With MACE-MPA-0 (machine-learned potential), we obtain for a Zn dopant on a Co site (ZnCo) in B20 CoSi (1/16 substitution) a substitutional energy of 2.61 eV.

Calculations on ZrSeTe (space group P3m1) with DFT (PBE) yield a density of electronic states g(E) within roughly 0.2 eV on either side of the Fermi level of 0.263 states/eV per atom.

Calculations on a Cu dopant on a Pt site (CuPt) (6-fold site) in KPt2Se3 (space group R-3m) (1/8 substitution) with PET-OMat-S (machine-learned potential) yield a substitutional energy of 1.64 eV.

Calculations on rock-salt HfN with DFT (PBE) yield an atomic volume of 11.8 Å^3/atom. As measured, it has a volume of 11.53 Å³/atom (diffraction).

Calculations on a (0001)-oriented InGaO3 surface (space group R-3) (thickness t = 14.1 Å) with DFT (PBE) yield an EA of 4.32 eV.

Calculations on perovskite BaZrS3 with GLLB-SC yield a calculated energy band gap of 2.32 eV. Experimentally, BaZrS3 (Pnma) has a band gap of 1.92 eV (single crystal, 295 K, band-to-band photoluminescence).

Calculations on a neutral H interstitial defect (H_i) in ordered AlAs0.5Sb0.5 (space group P-4m2) (32-atom supercell, referenced to the pure elements) with SevenNet-0 (machine-learned potential) yield a formation enthalpy of 0.63 eV.

Calculations on ordered PdPtSi1.5Ge0.5 (space group Pm) with LAK yield a density of electronic states g(E) within roughly 0.4 eV on either side of the Fermi level of 0.245 states/eV per atom.

With LDA (VWN), we obtain for a (100)-oriented CuAuSn surface (space group I4/mmm) (thickness t = 8.1 Å) (remark: doubtful: it includes the strain energy of another functional's geometry) a specific surface energy of 1.06 J m⁻².

Calculations on HgSe (space group P3221) with HSE06@PBE yield a calculated largest energy gap near the Fermi level of 1.774 eV and a calculated HOMO-LUMO energy gap ΔEHL of 1.774 eV. As measured, HgSe (F-43m) has a band gap of 0.0 eV (zero-gap material).

Calculations on a (100)-oriented Ag surface (space group C2/m) (thickness t = 7.3 Å) with SCC-DFTB (tight binding) yield a specific surface energy of 1.28 J m⁻². In experiments on Ag (Fm-3m), the mean surface energy is 1.14 J/m².

Calculations on a slab model of the (010) surface of TiSi (around 7 angstroms thick, outermost silicon swapped out for copper) with HSE03 yield a calculated energy band gap of 0.00 eV.

With DFT (PBEsol), we obtain for the (001) surface of MnP (space group Pnma) (11.6 Å film) (remark: doubtful) a specific surface energy of 2.63 J m⁻².

Calculations on a (010)-oriented V3Ga surface (space group Cmmm) (thickness t = 6.2 Å) with r²SCAN+rVV10 (remark: doubtful: it includes the strain energy of another functional's geometry) yield a specific surface energy of 2.32 J m⁻².

With DFT (PBE), we obtain for Y2Sc2AlN5 (space group Cm) a length of lattice vector a of 10.76 Å, a b of 3.236 Å and a length of lattice vector c of 8.044 Å.

With DFT (PBE), we obtain for TiPtSi2 (space group Pmn21) a density of electronic states g(E) within roughly 0.2 eV on either side of the Fermi level of 0.374 states/eV per atom.

With rev-vdW-DF2, we obtain for an atomically thin sheet of 2H-WTe2 (space group P63/mmc) (2 monolayers) an EA of 3.85 eV.

With PW91, we obtain for a (101)-oriented Ir2Cu surface (space group I4/mcm) (thickness t = 5.3 Å) a density of electronic states g(E) within roughly 0.2 eV on either side of the Fermi level of 1.218 states/eV per atom.

With DFT (LDA), we obtain for a (11-20)-oriented LaYO3 surface (space group P-3m1) (thickness t = 3.8 Å) an E_vac − E_VBM of 4.61 eV.

With MACE-MPA-0 (machine-learned potential), we obtain for a Cu dopant on a Co site (CuCo) in half-Heusler MnCoSb (1/8 substitution) a substitutional energy of 0.41 eV.

Calculations on a (11-20)-oriented ordered Sn0.5Ge0.5S0.5Te0.5 surface (space group R3m) (thickness t = 8.3 Å) with DFT (PBEsol) yield an EA of 4.06 eV.

With SevenNet-0 (machine-learned potential), we obtain for Ag2IBr (space group P4/mmm) a highest Gamma-point phonon wavenumber of the calculated cell of 96.89 cm-1 and a mixing energy relative to AgBr and AgI in the Fm-3m structure of -2.726 meV per atom.

Calculations on a slab model of the (010) surface of ordered Mg0.5Zn0.5O (film thickness ca. 11 Å, Miller–Bravais indices {10-10} in the hexagonal parent, Sn substitution at the outermost Mg positions) with HSE06@PBE yield a calculated energy band gap of 2.95 eV.

With revPBE, we obtain for the (0001) surface of AuAg2 (space group P-3m1) (21.7 Å film) a specific surface energy of 0.80 J m⁻².